formula	space group	case	method	remark	computed Eg [eV]	observed
rhombohedral MoNiH6	R-3m, no. 166	-	vdW-DF2	-	0.00	-
rhombohedral GaBN2	R3m, no. 160	-	TASK	-	3.94	-
orthorhombic CoIr2V	Pmmn, no. 59	-	WC	-	0.00	-
orthorhombic Mn2InYO7	Imma, no. 74	-	r²SCAN+rVV10	-	1.99	-
orthorhombic SnAl2S4	Cmcm, no. 63	-	DFT-HSE06	-	0.55	-
Li3Y3Pd2PtSi3	Imm2	-	B3LYP	-	1.30	-
cubic PdRb2H6	Fm-3m, no. 225	+1% biaxial strain in the (001) plane	GW (G₀W₀@r²SCAN)	-	6.17	-
tetragonal Ga2Al	I4/mmm, no. 139	-	WC	-	0.00	-
ZrSnS4	P-4m2	-3% uniaxial strain along [001], other dimensions held	SCAN0	-	2.72	-
rhombohedral NiV3TiZr	R3m, no. 160	-	DFT-HSE06	-	0.00	-
orthorhombic Pd2Nb	Immm, no. 71	at 6 GPa	DFT (LDA)	-	0.00	-
orthorhombic Al3Rh5	Cmmm, no. 65	-1% biaxial strain in the (010) plane	DFT-HSE06	-	0.00	-
Co2Si3	P-3m1	on the lattice of Co2Al3	DFT-PBEsol	-	0.00	-
Ge13C	I-4m2	-	DFT-PBEsol	-	0.00	-
tetragonal Pt3MnLa2As4	P-4m2, no. 115	spins alternating (001) planes	DFT-HSE06	-	0.00	-
ZrPtS4	P2/m	+1% uniaxial strain along [001]	DFT (LDA)	-	0.59	-
hexagonal NbNaS2	P-6m2, no. 187	-3% biaxial strain in the (0001) plane	PBEsol+DMFT	-	0.78	-
monoclinic Hf2S2SeTe	Cm, no. 8	Cm order with 50% unlike pairs	DFT (LDA)	doubtful: the gap is so narrow that the bands may be crossed or inverted	0.06	-
YFe2C2	I4/mmm	-	DFT-HSE06	-	0.00	-
monoclinic C2H12Ga2N2	P2_1/c, no. 14	at 2 GPa	HSE12s	-	5.96	-
hexagonal ordered Ta0.5Nb0.5Ir3	P-6m2, no. 187	+4.5% biaxial strain in the (0001) plane	DFT-HSE06	-	0.00	-
rhombohedral ZrCaO3	R-3c, no. 167	-	DFT-HSE06	-	5.56	-
orthorhombic VTiO4	Pmc2_1, no. 26	-	DFT-r2SCAN	-	0.67	-
orthorhombic MnMg3O4	Pmmm, no. 47	+1.6% biaxial strain in the (010) plane, other dimensions held	DFT-HSE06	-	3.70	-
trigonal Al2InScN4	P3m1, no. 156	-3% uniaxial strain along [0001], other dimensions held	GW (G₀W₀@PBEsol)	-	3.04	-
SrYF5	Immm	-	DFT-PBEsol	-	6.49	-
TiCr5Ga2	P-4m2	-	MS-PBEl	-	0.00	-
tetragonal Cu2SrO2	I4_1/amd, no. 141	+1.5% biaxial strain in the (110) plane	DD-RSH-CAM	-	3.93	unstrained Cu2SrO2 (I41/amd): band gap 3.3 eV (298 K)
LaIr2Zn2	I4/mmm	-	r²SCAN+SOC	-	0.00	-
β-SnS	Cmcm	-1.6% uniaxial strain along [010]	DFT (LDA)	-	0.23	unstrained SnS (alpha-SnS, orthorhombic Pnma): band gap 1.05 eV
orthorhombic NiCoHfSi2	Cccm, no. 66	+2.4% biaxial strain in the (001) plane	DFT-PBEsol	-	0.00	-
ordered GeSe0.5Te0.5	-	2D sheet, +1.5% uniaxial strain along a shortest lattice vector	HSE12s	-	0.87	-